Simulation summary

rhombohedral CuInHf$_2$O$_6$ in R3, neutral Hf interstitial (Hf$_{i}$), vs. pure elements, 70 atoms/cell | rVV10 | defect formation energy: -0.11 eV
tetragonal NbZnGa in P4/nmm, (100) surface plane, 9.2 Å thick | DFT (r2SCAN) | surface energy: 2.08 J/m²
orthorhombic TaTi$_3$Co$_{12}$ in Immm | DFT (r2SCAN) (remark: doubtful) | volume: 11.9 Å³ per atom
rhombohedral Ca$_2$AsI in R-3m, (11-20) surface plane, 10.8 Å thick | DFT (PBEsol) | electron affinity: 2.63 eV
triclinic Ag$_5$In$_2$Sn$_2$ in P-1, (010) surface plane, 5.1 Å thick | DFT (PBEsol) | surface energy: 0.64 J/m²
CuSiO3 in Pmma | DD-r2SCANH (remark: not the ground state; doubtful) | theoretical widest gap near the Fermi level: 5.493 eV [observed: CuSiO3 (dehydrated dioptase, R-3): band gap 3.52 eV (powder, 300 K, UV-VIS reflectance)]
hexagonal magnesium boron nitride, substitutional Se on the B site (SeB), 1 of 8 replaced | BLYP | net spin moment of the cell: 1 μB | largest spin moment on one atom: 0.228 μB
Hf2Co6B, (111) film, about 9 Å thick (on the ordered crystal's own axes), with Ni for the outermost Co | DFT (r2SCAN) | net moment: 0.20 μB per atom
CsCl-type CoSi in Pm-3m, Fe substituting for Si, 1 in 16 | PBEsol+DMFT | largest lasting moment of a d shell in the paramagnet: 2.344 μB | largest instantaneous moment of a d shell: 2.572 μB
Sn3Ge5Se5Te3 in Cm | r2SCAN+rVV10 | lattice constant a: 9.321 Å | lattice constant b: 8.081 Å | lattice constant c: 12.31 Å
Sc6Se2S3 in C2/m, (010) surface, 5.5 Å film | DFT-LDA | density of states within about 0.2 eV of the Fermi level: 0.979 states/eV per atom
rhombohedral Ti$_5$In$_2$N$_3$ in R-3m | N12 | density of states within about 0.4 eV of the Fermi level: 0.544 states/eV per atom
trigonal YCr$_2$O$_6$ in P-31m | hybrid DFT (HSE06) | largest spin moment on one atom: 1.893 μB
orthorhombic BeZn$_2$Te$_3$ in Imm2, (100) surface plane, 10.4 Å thick | DFT (PBEsol) | electron affinity: 3.49 eV
monoclinic tin monosulfide in P2$_1$/m | r2SCAN+rVV10 | volume: 23.9 Å³ per atom [observed: SnS (Pnma): volume 24.54 Å³/atom (diffraction)]
Ag3CuAl2, (110) film, about 9 Å thick (on the ordered crystal's own axes), with Ir for the outermost Ag | DFT (PBEsol) | work function: 4.72 eV
tetragonal MgNi$_4$As$_2$ in P4$_2$/mnm, neutral As-site vacancy (VAs), 28-atom supercell | DFT (r2SCAN) | mean outward shift of the defect site's first shell of neighbours: 0.093 Å | largest shift of a host atom: 1.642 Å
Gd2AgZn in P4/mmm | DFT (PBEsol) | net moment: 3.66 μB per atom
hexagonal yttrium disilicide in P6/mmm, substitutional Na on the Si site (NaSi), 6.25% Na doping | AM05 (remark: doubtful) | density of states within about 0.4 eV of the Fermi level: 0.484 states/eV per atom
rhombohedral K$_3$NbSeTe$_3$ in R3m, neutral Te-site vacancy (VTe), 32-atom supercell | evGW@r2SCAN (remark: doubtful) | theoretical widest gap near the Fermi level: 1.364 eV | theoretical gap between filled and empty levels: 1.364 eV
triclinic Se$_5$S$_3$ in P1 | TASK (remark: doubtful) | hole mass (harmonic mean over directions): 0.332 m_e
tetragonal RhNiP in P4/nmm, (100) surface plane, 6.9 Å thick | r2SCAN+rVV10 | density of states within about 0.2 eV of the Fermi level: 0.462 states/eV per atom
ScTiTaO6 in P42nm | SevenNet-0+D3(BJ) (machine-learned potential) (remark: without LO-TO splitting) | top optical phonon: 804 cm⁻¹
rhombohedral SrMg$_2$Zn$_2$In$_2$ in R-3m | DFT (PBEsol) | density of states within about 0.4 eV of the Fermi level: 0.320 states/eV per atom
rhombohedral LiLa$_2$FeO$_6$ in R-3 | HISS (remark: not the ground state) | theoretical widest gap near the Fermi level: 2.868 eV | theoretical gap between filled and empty levels: 2.868 eV | largest spin moment on one atom: 2.847 μB
cubic SrCa$_3$Pt in Pm-3m | SCAN | density of states within about 0.4 eV of the Fermi level: 0.644 states/eV per atom
monoclinic AsNbO$_4$ in Pc | rSCAN | theoretical widest gap near the Fermi level: 2.373 eV | theoretical gap between filled and empty levels: 2.373 eV
hexagonal Sc$_3$RuAl$_3$Sn$_2$ in P-62m, (10-10) surface plane, 18.0 Å thick | hybrid DFT (HSE06) | density of states within about 0.2 eV of the Fermi level: 0.212 states/eV per atom
tetragonal YScN$_2$ in I4$_1$/amd, (001) surface plane, 7.0 Å thick | HISS | theoretical smallest direct gap: 1.897 eV
cubic Sc$_3$SnO in Pm-3m | DFT (r2SCAN) | lattice constant a: 4.434 Å
tetragonal In$_2$SbBi in I-42d, (110) surface plane, 9.4 Å thick | SCAN | electron affinity: 4.04 eV
hexagonal Mg$_3$ZnAl$_3$ in P6$_3$/m | PET-MAD-S 1.6 (machine-learned potential) | bulk modulus: 54 GPa